DFT results

ordered Sr0.5Ca0.5Se2 in #13 was studied in DFT (r2SCAN), where its cell volume per atom equals 28.7 A^3/atom.
CaZrSb in #129 was studied in PET-OMAD-S (machine-learned potential), where its cell volume per atom equals 25.7 A^3/atom.
Within DFT (r2SCAN), ordered In0.5Al0.5P in #160 (+1% biaxial strain in the (11-20) plane) is found to have a cell volume per atom of 23.4 A^3/atom.
Li2YScSeS3 in #6 was studied in vdW-DF-cx, where its cell volume per atom equals 19.4 A^3/atom.
SrCrF6 in P312 was studied in PET-OMat-S (machine-learned potential), where its cell volume per atom equals 16.4 A^3/atom. In experiments on SrCrF6 (R-3m), the volume is 12.52 Å³/atom (diffraction).
NaIn2GaI4 in P2/m was studied in DFT (LDA), where its cell volume per atom equals 34.2 A^3/atom.
Within DFT (LDA), BaYAgTe3 in Cmcm is found to have a cell volume per atom of 29.9 A^3/atom. In the lab, it shows a volume of 31.42 Å³/atom (diffraction).
Nb2Fe in #164 was studied in DFT-PBEsol, where its cell volume per atom equals 14.9 A^3/atom.
Within r2SCAN+D3(BJ)-ATM, La2O3 in #62 is found to have a cell volume per atom of 15.7 A^3/atom. In the lab, La2O3 (Ia-3) shows a volume of 18.62 Å³/atom (diffraction).
BaPd2Zn in #166 was studied in HSEsol, where its cell volume per atom equals 22.8 A^3/atom.
Within PET-OMat-S (machine-learned potential), TaW5 in #65 is found to have a cell volume per atom of 16.4 A^3/atom.
CoPdGe4 in #166 (-3% biaxial strain in the (0001) plane) was studied in hybrid DFT (HSE06), where its cell volume per atom equals 15.7 A^3/atom.
Within hybrid DFT (HSE06), Al7As2Sb5 in #160 is found to have a cell volume per atom of 27.5 A^3/atom.
Within DFT (r2SCAN), ordered Sc0.25In0.5Al0.25N in #38 is found to have a cell volume per atom of 13.9 A^3/atom.
Within DFT (r2SCAN), Mg3ZnO4 in Pm-3m (-1.5% uniaxial strain along [111]) is found to have a cell volume per atom of 9.3 A^3/atom.
Au2ZnSnS3Te in Cm was studied in BEEF-vdW, where its cell volume per atom equals 26.7 A^3/atom.
Within DFT (r2SCAN), BaAgZn6 in #123 is found to have a cell volume per atom of 20.5 A^3/atom.
Within mBEEF, Ca2IrPtN2 in #47 is found to have a cell volume per atom of 16.9 A^3/atom.
Within GAM, In3AlP3Bi in Cm is found to have a cell volume per atom of 28.1 A^3/atom.
Within DFT (r2SCAN), ordered Sn0.25Si0.75 in #10 is found to have a cell volume per atom of 23.5 A^3/atom.
Ta4Re in R-3m was studied in r2SCAN+rVV10, where its cell volume per atom equals 17.0 A^3/atom.
Within SCAN+rVV10, PbCl4 in #121 is found to have a cell volume per atom of 29.5 A^3/atom. When PbCl4 (C2/c) is measured, the volume is 30.40 Å³/atom (150 K, diffraction).
SrP in #12 was studied in PET-OMat-S (machine-learned potential), where its cell volume per atom equals 26.8 A^3/atom. When SrP (P-62m) is measured, the volume is 28.14 Å³/atom (diffraction).
Within DFT-PBEsol, Ti3C2N in P-3m1 is found to have a cell volume per atom of 9.7 A^3/atom.
MgRh2In in #166 was studied in SevenNet-0 (machine-learned potential), where its cell volume per atom equals 16.1 A^3/atom.
Ti2MoAl in #131 was studied in DFT (r2SCAN), where its cell volume per atom equals 15.9 A^3/atom.
Within PET-OMAD-S (machine-learned potential), Zr3SnO8 in #71 is found to have a cell volume per atom of 12.6 A^3/atom.
Ra2HgSeO6 in #225 was studied in hybrid DFT (HSE06), where its cell volume per atom equals 14.5 A^3/atom.
Within hybrid DFT (HSE06), cubic CsO4Cl is found to have a cell volume per atom of 21.3 A^3/atom. In experiments on it, the volume is 21.01 Å³/atom (diffraction).
LaBiGa2O6 in R3 was studied in hybrid DFT (HSE06), where its cell volume per atom equals 11.9 A^3/atom.
ordered TiPtGe0.5Si0.5 in #160 was studied in revTPSS, where its cell volume per atom equals 17.0 A^3/atom.
Si in #206 (-2.4% biaxial strain in the (001) plane) was studied in vdW-DF2, where its cell volume per atom equals 19.0 A^3/atom. In the lab, unstrained Si (Ia-3) shows a volume of 18.26 Å³/atom (diffraction).